Within PBEsol, Mg2Co (P6222) is found to have a calculated E_gap of 0.0 eV. SnSSe (Cm) was studied in HSE06@PBE, where its calculated E_gap equals 1.4 eV. As measured, SnSSe (alloy, P-3m1) has a band gap of 1.59 eV (nanostructure, diffuse reflectance). The (112̄0) surface of ordered GaP₀.₂As₀.₈ (R3m, rhombohedral) (6.0 Å thick film) was studied in LDA, where its calculated E_gap equals 0.2 eV. Experiment gives bulk GaP0.2As0.8 (alloy, F-43m) a band gap of 1.65 eV (300 K, direct, electroreflectance). Within PBEsol0, Cs2In2Br3F3 (R3m) is found to have a calculated E_gap of 3.9 eV.